DFT results

Task: estimate the r2SCAN+rVV10 result for Rb2VSe3 (space group Fmmm).
Answer: theoretical density 3.46 g cm⁻³, formation energy with respect to competing phases 90 meV/atom and E_coh 3.61 eV per atom

Q: What does r2SCAN+U give for Cu2NiMn3O8 (space group Cm)?
A: The calculated band-gap energy is 0.08 eV.

Task: estimate the r²SCAN result for CaLaCu₄ (space group P6/mmm).
Answer: ΔHf -0.13 eV per atom

Q: What does r²SCAN give for ZrZnGa₂ (space group P4₂/mmc)?
A: The ΔHf is -0.53 eV per atom.

Task: estimate the r2SCAN+U result for Mn₅Si₃O₁₂ (space group I4₁/acd).
Answer: volume 10.4 Å³/atom
In the lab, Mn5Si3O12 (Ia-3d) shows a volume of 10.40 Å³/atom (diffraction).

Q: What does r2SCAN+rVV10 give for the (112) surface of Tb₅Ag₂Sb (space group I4/mcm)?
A: The workfunction is 3.12 eV.

Task: estimate the r²SCAN result for Ba6ZnSnO2 (space group Pmma).
Answer: ΔHf -1.38 eV per atom

Task: estimate the r2SCAN+U result for B-V₂O₅.
Answer: ΔHf -2.25 eV per atom
Experimentally, V2O5 (orthorhombic, Pmmn) has a formation enthalpy of -1551 kJ/mol, or -2.296 eV/atom (298 K).

Q: What does r2SCAN+rVV10 give for Be3Hg2Si5As10 (space group I-4)?
A: The volume is 20.7 Å³/atom.

Task: estimate the r2SCAN+U result for NaCa3Mn4HSi8O23 (space group P1).
Answer: K0 95 GPa

Q: What does r2SCAN+rVV10 give for NaCuIn₂S₄ (space group I4̄2m)?
A: The ΔHf is -0.81 eV per atom.

Q: What does r2SCAN+rVV10 give for Nb₃SiSe₆ (space group Pnma)?
A: The ΔHf is -0.95 eV per atom.

Q: What does r²SCAN give for Pd₅As (space group C2/m)?
A: The volume is 15.1 Å³/atom.
Measurements on Pd5As (C2) find a volume of 14.81 Å³/atom (diffraction).

Task: estimate the derived from HSE06+D3, and from a hydrogen-like model (on r2SCAN's band mass), and from the study of a defect (r2SCAN, against HSE06's band edges) result for F incorporated on the O sublattice (F_O) in LaTiO₂N (space group P2₁2₁2₁).
Answer: formation energy of the donor in its ionized state for EF at the bottom of the conduction band 1.45 eV

Task: estimate the r2SCAN+rVV10 result for RbTa16Si4Te16 (space group P4/m).
Answer: theoretical density 8.22 g cm⁻³, formation energy with respect to competing phases -1 meV/atom, E_coh 5.83 eV per atom and DOS at EF 0.11 per eV per atom

Q: What does r²SCAN give for Sc₃ZrN₃ (space group I4̄3m)?
A: The calculated band-gap energy is 0.00 eV.

Task: estimate the r²SCAN result for the (101̄0) surface of CaPtSn (space group P6̄2m).
Answer: workfunction 3.05 eV

Q: What does r²SCAN give for interstitial He in Zr9Ga2C6 (space group C2/m)?
A: The E_bind (single He interstitial) is -1.09 eV, the volume change on inserting one He atom is 5.7 Å^3 and the net spin moment change of the simulation cell after inserting one helium atom is 0.00 Bohr magnetons.

Task: estimate the r²SCAN result for Dy₅Tm₃Ir₂In₂ (space group F4̄3m) (remark: 4f moments left out).
Answer: net magnetic moment μ 0.00 μ_B/atom

Q: What does GGA-PBEsol give for Y2NiSi3 (space group Fddd)?
A: The theoretical density is 4.94 g cm⁻³, the formation energy with respect to competing phases is 3 meV/atom and the DOS at EF is 0.42 per eV per atom.

Q: What does r²SCAN give for the (001) surface of natisite-type Na₂TiGeO₅?
A: The specific surface energy is 0.71 J m-2.

Q: What does a learned potential (on structures that it relaxed and DFT didn't) give for CaMg₇O₈ (space group Fm3̄m) (ion: H, by: interstitial, directions: 3)?
A: The Em (H_i, 3D, MLIP) is 0.56 eV.

Task: estimate the r2SCAN+rVV10 result for TlSbO₃ (space group P3̄1c).
Answer: net magnetic moment μ 0.00 μ_B/atom

Task: estimate the r²SCAN result for NiZnSi (space group Pnma).
Answer: theoretical density 6.37 g cm⁻³, formation energy with respect to competing phases 61 meV/atom, E_coh 3.88 eV per atom and DOS at EF 0.38 per eV per atom

Q: What does r2SCANh give for PbLa₃Mo₆O₂₄ (space group P1)?
A: The calculated E_gap with SO coupling is 2.13 eV, the theoretical density is 5.18 g cm⁻³ and the formation energy with respect to competing phases is 32 meV/atom.

Q: What does HSE06, as a correction to r2SCAN+rVV10 give for the (100) surface of Li₂Ca₅(CO₃)₆·2H₂O (space group Pc) (remark: from the mean of two unlike faces)?
A: The ionisation energy calculated with HSE06 is 6.85 eV and the HSE06 electron affinity of the most stable surface is -0.17 eV.

Q: What does r²SCAN give for the (110) surface of CdAs₂ (space group I4₁22)?
A: The specific surface energy is 0.60 J m-2.

Task: estimate the r2SCAN+rVV10 result for Sr₃Si₂As₄ (space group C2/c).
Answer: theoretical density 4.27 g cm⁻³, formation energy with respect to competing phases -55 meV/atom and E_coh 4.08 eV per atom

Task: estimate the r2SCAN+rVV10 result for Mg₂₇Te₂₃S₄ (space group F4̄3m).
Answer: theoretical density 3.63 g cm⁻³, formation energy with respect to competing phases 35 meV/atom and E_coh 3.30 eV per atom

Task: estimate the HSE result for K₁₅In₇Ir₈O₃₀ (space group P1̄).
Answer: calculated direct gap Eg^dir 2.91 eV and calculated E_gap with SO coupling 2.64 eV

Q: What does r²SCAN give for CuSc3O6 (space group Ibca)?
A: The ΔHf is -2.98 eV per atom.

Q: What does r2SCAN+rVV10 give for Bi4MgS7 (space group Cm)?
A: The ΔHf is -0.59 eV per atom.